orthorhombic ZrTi3Si8 (Amm2), +1.5% strain along the [100] axis, no transverse cell relaxation | DFT (PBEsol) | energy relative to the unstrained cell: 3.138 meV/atom | uniaxial stress, positive in tension: 4.436 GPa
4H-Cu (P63/mmc) | GFN1-xTB (tight binding) | volume: 14 Å³ per atom [lab value: Cu (Fm-3m): volume 11.49 Å³/atom (180 K, diffraction)]
rhombohedral Co3SeSn2S (R3m) | DFT-LDA | calculated band gap: 0.0 eV
tetragonal distrontium iridium tetroxide (I4/mmm), at 4.5 GPa | DFT-LDA | volume: 13 Å³ per atom [lab value: Sr2IrO4 (I41/acd) at ambient pressure: volume 13.89 Å³/atom (diffraction)]
antiperovskite Ca3SnO, +0.75% [001] uniaxial strain | DFT-LDA (remark: without LO-TO splitting) | top optical phonon: 329 cm⁻¹
tetrataenite (NiFe), biaxial ε∥ = +1.2%, (001) plane | DFT (PBEsol) | lattice constant a: 2.506 Å | lattice constant c: 3.500 Å | density: 8.655 g/cm³ | mean distance to the nearest neighbour: 2.490 Å | shortest distance from Ni to its first shell of neighbours: 2.490 Å | longest distance from Ni to its first shell of neighbours: 2.506 Å [lab value: unstrained NiFe (tetrataenite, P4/mmm): density 8.28 g/cm³; unstrained NiFe (tetrataenite, tetraauricupride type, P4/mmm): a = 2.533, c = 3.582 Å (primitive tetragonal cell, Z=1)]
wurtzite GaP (P63mc) | DFT (PBEsol) | lowest optical phonon at the zone centre (negative if imaginary): 74.52 cm⁻¹
monoclinic ScGaAl2N4 (Pm), biaxial ε∥ = -1.6%, (001) plane | HSE06 hybrid DFT | calculated smallest direct gap: 4.573 eV
cubic Ba2TiPbO6 (Fm-3m) | SevenNet-l3i5 (machine-learned potential) | shear modulus (Hill average): 76.77 GPa | Young's modulus (Hill average): 194.1 GPa | elastic constant C11: 235.7 GPa | elastic constant C12: 88.08 GPa | elastic constant C44: 78.81 GPa | Poisson's ratio (Hill average): 0.264
YSc2InN4 (I-4m2), -1% biaxial strain in the (001) plane | DFT (PBE) | strain normal to the (001) plane: 0.721 %
trigonal CoPt2Ni (P3m1) | DFT-LDA | volume: 13 Å³ per atom
KCO2 (Pbam), +1.5% shear strain between [010] and [001] | DFT (PBE) | energy relative to the unstrained cell: 0.056 meV/atom | shear stress: 0.078 GPa
tetragonal LiH2N (I-4) | PBE+D3(BJ) | volume: 7 Å³ per atom [lab value: volume 8.15 Å³/atom (diffraction)]
α-NaOH (Cmcm) | DFT (PBEsol) | mean electronic relative permittivity: 2.385 | long-wavelength refractive index (mean over directions): 1.544 [lab value: refractive index 1.47 (orthorhombic, at 589 nm, middle principal value)]
trigonal In4Se3S (P3m1), biaxial ε∥ = +2%, (0001) plane | PBE0@PBE | calculated smallest direct gap: 1.175 eV
orthorhombic GeSi2N4 (Imma) | PBE0 | calculated band gap: 4.0 eV